Computed values

Formula; Space group; Theory; Volume [Å³/atom]; lab value
Ba2Pt3ZnSn4; P-4m2, No. 115; r2SCAN; 24.4; -
Gd3Pt2Si4; C2/m, No. 12; r2SCAN; 20.1; -
Ca2MgIr2; Immm, No. 71; r2SCAN; 21.4; -
RbCmTe4; P4/nbm; r2SCAN+rVV10; 35.7; -
Sc8Ni3; C2/m, No. 12; r2SCAN; 19.5; -
Na5Np3O12; P-62m; r2SCAN; 13.7; -
OsBr6F2; P2_1/c, No. 14; r2SCAN+rVV10; 26.6; -
SrLa2Si2; P4/mbm; r2SCAN; 29.1; -
Ba9As4S15; R3m, No. 160; r2SCAN+rVV10; 29.5; -
Sr3Zn4Ge4; Immm, No. 71; r2SCAN; 21.4; -
Y6Sn2AsTe3; C2/m, No. 12; r2SCAN+rVV10; 28.8; -
Nb2V3Mn; P6_3/mmc, No. 194; r2SCAN; 14.7; -
Ni6CuSb; P-6m2, No. 187; r2SCAN; 11.7; -
Ti3InGa2; P4/mmm, No. 123; r2SCAN; 16.6; -
FrAs4O6Cl; P6/mmm, No. 191; r2SCAN+rVV10; 19.2; -
BaAuSn3; I4mm; r2SCAN; 28.6; volume 27.75 Å³/atom (293 K, diffraction)
CaNiRuGe2; I-4m2; r2SCAN; 17.1; -
NaCm2F9; Cc; r2SCAN; 13.6; -
CaPd2F6; C2/c; r2SCAN; 15.2; -
W2Cr3Si; R-3m, No. 166; r2SCAN; 12.9; -
Zr2Cu; I4/mcm, No. 140; r2SCAN; 19.0; Zr2Cu (I4/mmm): volume 19.33 Å³/atom (diffraction)
Cs2MnVBr6; Fm-3m, No. 225; r2SCAN+U+rVV10; 30.5; -
ZrRh2Pt; P4/mmm; r2SCAN; 15.5; -
LaNi2Ir; R3m; r2SCAN; 18.9; -
SrPdBi; I4_1md, No. 109; r2SCAN+rVV10; 28.4; -
MgPdAu6; Fmmm; r2SCAN; 17.1; -
Hf3TeCl7; Cm, No. 8; r2SCAN+rVV10; 27.2; -
ZrRhCu4; F-43m, No. 216; r2SCAN; 13.2; -
V3Fe; P4/mmm; r2SCAN; 12.6; -
Ni6Zn2Ge; P-62m, No. 189; r2SCAN; 11.4; -
Zr2Ta3W; R-3m, No. 166; r2SCAN; 19.8; -
La4RuGe3; Pmm2, No. 25; r2SCAN; 26.1; -